| Formula | Space group | Method | Cell volume per atom [A^3/atom] | lab value |
|---|---|---|---|---|
| Sn2SiS4 | P2_1 | r2SCAN+rVV10 | 24.4 | - |
| BaIrIn2 | Cmcm | r²SCAN | 26.3 | volume = 25.71 Å³/atom (diffraction) |